Calculated properties

1. SiSb₃ (R3̄m, #166): PET-MAD-S 1.6 (machine-learned potential) lowest zone-center optical phonon frequency (negative if imaginary) 42.27 cm-1
2. Zn₃SSe₂ (P3m1, #156): GW (G0W0 from r²SCAN) computed bandgap energy 2.66 eV
3. MnPSe₄ (C2/m, #12): r²SCAN+rVV10 formation energy per atom -0.34 eV per atom
4. orthorhombic copper germanium selenide, [010] axis strained uniaxially by +0.75%: PET-OMat-S (machine-learned potential) cell volume per atom 22.4 Å^3/atom; vs measured: unstrained Cu2GeSe3 (Cc): volume = 21.48 Å³/atom (293 K, diffraction)
5. Cu₅Ge (C2/m, #12), ε_biax = -2.4% in the (100) plane: DFT-r2SCAN density of electronic states g(E) within roughly 0.2 eV on either side of the Fermi level 0.277 states/eV per atom, E_strain 11.50 meV atom⁻¹, average in-plane stress (σ_xx + σ_yy)/2 (tensile > 0) -6.202 GPa
6. MAX-phase GaMo₂C, shear strain of +6.75% between the [11̄00] and [112̄0] directions: optB88-vdW density of electronic states g(E) within roughly 0.2 eV on either side of the Fermi level 0.609 states/eV per atom
7. Al₂Ga₅P₄Sb₃ (R3m, #160): DFT-PBEsol computed bandgap energy 0.00 eV
8. CdZn4S2Se3 (Imm2), -3% biaxial strain in the (100) plane: DFT-PBEsol computed bandgap energy 1.20 eV
9. zinc telluride (P6₄22, #181), ε_biax = -2.4% in the (112̄0) plane: DFT-r2SCAN computed minimum direct band gap 0.943 eV; vs measured: unstrained ZnTe (F-43m): band gap = 2.39 eV (2 K)
10. GaRuO₃ (R3̄, #148): DFT-r2SCAN density of electronic states g(E) within roughly 0.2 eV on either side of the Fermi level 0.323 states/eV per atom, DOS spin polarization near E_F -100 %, maximum local spin moment 0.880 μB
11. C23H12F3NO6Te4 (P-1): rVV10 (remark: without LO-TO splitting) highest phonon wavenumber at q = 0 (without LO–TO splitting) 3181 cm-1
12. ScHg₂RbTe₄ (I222, #23), shear strain of +2.25% between the [010] and [100] directions: DFT-r2SCAN average electron effective mass 0.59 m₀